C10H8Br2N2Pb (C2/c): theory against experiment

### Volume
| source | value | notes |
|---|---|---|
| expt. | 13.90 Å³/atom | 293 K, diffraction |
| r2SCAN+rVV10 | 13.23 Å³/atom | calculated |